First-principles data

| crystal | space group | system | theory | remark | calculated smallest direct gap [eV] | measured |
|---|---|---|---|---|---|---|
| AlAs3Ga2 | No. 44 | - | GW (G0W0 from PBE) | - | 1.711 | - |
| O6Pb2SnTi | No. 123 | at a pressure of 9 GPa | r2SCAN | - | 2.158 | - |
| AlN2Sc | No. 123 | - | HSE06 | - | 1.825 | - |
| Al2In3N6Sc | No. 157 | - | r2SCAN | - | 1.715 | - |
| MgS6Zn5 | No. 8 | [001] axis strained by +3%, remaining dimensions unchanged | HSE06@PBE | - | 3.121 | - |
| Al2CS | No. 160 | - | WC | - | 1.748 | - |
| hafnium titanate | No. 11 | - | r2SCAN | - | 3.969 | - |
| MgTe | P63mc | at 1.5 GPa | HSE06@PBE | - | 3.304 | MgTe (F-43m) at ambient pressure: band gap 3.5 eV (quoted in the Experimental column of Table 1) |
| Hg4PbSe5 | No. 44 | - | vdW-DF2 | - | 0.834 | - |
| La2AlLuO6 | Pm | - | vdW-DF-C09 | - | 3.926 | - |
| AgH4O4Sb | No. 10 | constrained to the AgH4AsO4 lattice | HSE06@PBE | - | 3.284 | - |
| La2NbO8Ta | No. 5 | -2.25% equibiaxial strain in (100), other strain components zero | HSE06@PBE | - | 5.938 | - |
| CLi | No. 71 | ε_biax = +2.4% in the (001) plane | HSE06@PBE | - | 4.739 | - |
| zinc silicon nitride | No. 156 | uniaxial [1-100] strain of +0.8% | PBE | - | 0.725 | - |
| cubic germanium(II) telluride | - | - | HSE06 | doubtful: the step to a band edge, which was taken from another method's bands, may not hold here | 0.313 | - |
| indium(II) sulfide | No. 12 | - | PBE0 | - | 2.750 | InS (Pnnm): smallest direct gap 2.44 eV (single crystal, 300 K, optical measurements) |
| akimotoite (magnesium metasilicate) | - | - | PBE | - | 5.935 | MgSiO3 (enstatite, Pbca): band gap 8.8 eV (300 K, normal-incidence specular reflectance) |
| yttrium orthoscandate | No. 167 | at a pressure of 4.5 GPa | PBEsol | - | 3.783 | - |
| Na2O3Pt | No. 70 | ε_biax = -1% in the (001) plane | HSE06@PBE | - | 3.259 | - |
| GaAlN2 | P3m1 | - | HSE06@PBE | - | 4.092 | - |
| ZnSnO2 | P4mm | - | B3LYP | - | 3.200 | - |
| CGe3Si3Sn | No. 8 | - | B3PW91 | - | 1.047 | - |
| GaY3N4 | P3m1 | - | PBE | - | 1.273 | - |
| Al2PAs | R3m | on the lattice of Ga2PAs | PBEsol | - | 2.103 | - |
| AsNbO4 | Pnna | - | PBE0 | - | 4.767 | - |
| InGaO3 | Cm | -3% uniaxial strain along [010] | HSE06@PBE | - | 2.872 | unstrained InGaO3 (β-Ga2O3 type, C2/m): band gap 3.3 eV (approximate) |
| hafnium zirconate | No. 115 | +1.5% equibiaxial strain in (001), other strain components zero | PBE | - | 4.214 | - |
| CdS2Zn | No. 156 | ε_biax = -2.4% in the (10-10) plane | PBE0@PBE | - | 2.940 | - |
| Al2HfO6Sr | No. 44 | uniaxial [100] strain of -4.5% | HSE06@PBE | - | 6.005 | - |
| HfN4Sr2Zr | No. 12 | - | r2SCAN | - | 1.077 | - |
| zirconium titanate | No. 31 | [100]–[010] shear strain: +6.75% | PBE | - | 3.421 | unstrained ZrTiO4 (alloy, Pbcn): band gap 3.65 eV (diffuse reflectance at room temperature) |
| Cu2HOI | Pnma | - | HSE06 | - | 2.316 | - |